r2SCAN meta-GGA predicts that hexagonal InFeO3 (space group #194) (under 3 GPa pressure) (remark: not the ground state) has a lattice parameter a of 3.339 Å, a c of 12.11 Å, a ρ of 6.210 g/cm3 and an average nearest-neighbor distance of 2.006 Å. Measurements on InFeO3 (P63/mmc) at ambient pressure find a = 3.326, c = 12.191 Å (298 K, synchrotron X-ray powder diffraction).
vdW-DF-cx gives ScTi5 (space group #189) (fixed ScHf5 cell) a DOS within ~0.2 eV of EF of 1.601 states/eV per atom.